We ran PET-OMat-S (machine-learned potential) on Cu$_{2}$ZnSnS$_{2}$Se$_{2}$ [#1] (P1 ordering, 67% unlike pairs) and found that its mean atomic volume is 22.0 Å^3/atom. We ran PET-MAD-S 1.6 (machine-learned potential) on Ag2Al2S3Te [C2] and found that its mean atomic volume is 23.3 Å^3/atom. When Cu₈RhCoPt₄ [P2/m] is calculated with PBEsol, the mean atomic volume is 12.8 Å^3/atom. We ran r2SCAN on IrPtNi$_{3}$Al$_{5}$ [#99] (+2.4% (001) biaxial strain) and found that its mean atomic volume is 12.8 Å^3/atom. We ran GFN1-xTB (tight binding) on ordered Si$_{0.5}$Ge$_{0.25}$Sn$_{0.25}$ [#10] (+0.5% (010) biaxial strain) and found that its mean atomic volume is 24.8 Å^3/atom. We ran PET-OMAD-S (machine-learned potential) on Na$_{4}$HClBr$_{2}$ [#10] and found that its mean atomic volume is 22.6 Å^3/atom. We ran PET-MAD-S 1.6 (machine-learned potential) on ZrIrSb [#189] and found that its mean atomic volume is 19.4 Å^3/atom. When Ba2SrP2O8 [R-3m] is calculated with r2SCAN, the mean atomic volume is 14.2 Å^3/atom. We ran rev-vdW-DF2 on MoTiSSe$_{3}$ [#6] and found that its mean atomic volume is 20.0 Å^3/atom. In experiments on ZnTe (F-43m), the volume is 28.22 Å³/atom (diffraction). We ran Stillinger-Weber (force field) on zinc telluride [#160] and found that its mean atomic volume is 28.4 Å^3/atom. We ran HSE06 on CaCoF5 [C2/m] (-2% biaxial strain in the (001) plane) and found that its mean atomic volume is 14.1 Å^3/atom. When TaTi$_{2}$Mo$_{13}$ [#123] is calculated with HSE06, the mean atomic volume is 15.5 Å^3/atom. Experiment gives UNi2Ge2 (I4/mmm) a volume of 15.96 Å³/atom (diffraction). When UNi$_{2}$Ge$_{2}$ [#139] is calculated with HSE06 (remark: not the ground state), the mean atomic volume is 16.0 Å^3/atom. When Nb$_{2}$Ni$_{3}$Co [#166] is calculated with PBEsol, the mean atomic volume is 12.5 Å^3/atom. Experiment gives SrMoO4 (I41/a) a volume of 14.59 Å³/atom (diffraction). We ran PBEsol on strontium molybdate [#141] and found that its mean atomic volume is 16.6 Å^3/atom. We ran rVV10 on C$_{2}$N$_{2}$Te$_{3}$ [#62] (pressure: 1 GPa) and found that its mean atomic volume is 24.1 Å^3/atom. We ran r2SCAN on Ag3Al5 [Cm] (+1% biaxial strain in the (001) plane) and found that its mean atomic volume is 16.5 Å^3/atom. We ran r2SCAN on CrV$_{2}$ZnN [#123] (remark: doubtful) and found that its mean atomic volume is 12.3 Å^3/atom. We ran r2SCAN+D3(BJ) on C$_{2}$H$_{6}$Zn [#14] (pressure: 3 GPa) and found that its mean atomic volume is 7.8 Å^3/atom. We ran r2SCAN on Mg$_{4}$Zn$_{3}$O$_{7}$ [#166] and found that its mean atomic volume is 9.5 Å^3/atom. In experiments on LaTiO3 (Pm-3m), the volume is 12.05 Å³/atom (diffraction). When lanthanum titanium trioxide [#74] is calculated with HSE06, the mean atomic volume is 12.1 Å^3/atom. We ran PBEsol on Fe$_{6}$CoPt$_{2}$Ni [#99] (pressure: 7.5 GPa) and found that its mean atomic volume is 11.6 Å^3/atom. We ran r2SCAN on Pb2Sn2HgS5 [Cm] (Cm order with 38% unlike pairs) and found that its mean atomic volume is 25.9 Å^3/atom. We ran LDA on MgLi$_{2}$SiS$_{4}$ [#121] and found that its mean atomic volume is 19.1 Å^3/atom. When CaZn [Cmcm] is calculated with optB88-vdW, the mean atomic volume is 24.8 Å^3/atom. When Ni7Sn [Fm-3m] (at 3 GPa) is calculated with PBEsol, the mean atomic volume is 11.3 Å^3/atom. When Ta$_{4}$Zr$_{3}$W [#123] is calculated with r2SCAN, the mean atomic volume is 19.5 Å^3/atom. When Ca$_{2}$CdPBi [#36] (under uniaxial strain of -1.5% in the [100] direction) is calculated with SevenNet-l3i5 (machine-learned potential) (remark: doubtful: it relaxed to a cell whose proportions differ from the given one's by over 8%), the mean atomic volume is 27.3 Å^3/atom. Measurements on Mg2P2O7 (C2/m) find a volume of 10.69 Å³/atom (diffraction). We ran r2SCAN on thortveitite-type magnesium pyrophosphate and found that its mean atomic volume is 10.6 Å^3/atom. When SrRu$_{2}$O$_{6}$ [#162] is calculated with PET-OMAD-S (machine-learned potential), the mean atomic volume is 13.5 Å^3/atom. When Nb$_{11}$Ru [#71] (under uniaxial strain of +1.5% in the [010] direction) is calculated with MACE-MPA-0 (machine-learned potential), the mean atomic volume is 17.9 Å^3/atom. When YRh2B2C [I4/mmm] (at 5 GPa) is calculated with r2SCAN+SOC, the mean atomic volume is 12.0 Å^3/atom.